Crystal, Symmetry, Case, lab value, Theory, Remark, Theoretical band gap [eV]
rhombohedral Nb2Cr3Co, R-3m, -, -, HSE03, -, 0.00
Ti3Ir2NiZnAl2, Amm2, -, -, HSE12s, -, 0.00
CuAgB2O4, C2, -, -, HSE06+D3, -, 3.47
orthorhombic ordered In0.2Ga0.2Al0.6P, Imm2, under biaxial strain of +0.5% in the (001) plane, -, HISS, -, 2.58
orthorhombic SrP, Immm, in the SrAs lattice, -, vdW-DF3-opt2, doubtful: the gap is so narrow that the bands may be crossed or inverted, 0.03
orthorhombic LuScTe2BrCl, Pmm2, under biaxial strain of -3% in the (001) plane, -, vdW-DF-cx, -, 0.33
zinc blende aluminium arsenide, -, -, band gap = 2.16 eV, PBEsol, -, 1.34
La3TlIn, Imm2, -, -, mBEEF, -, 0.00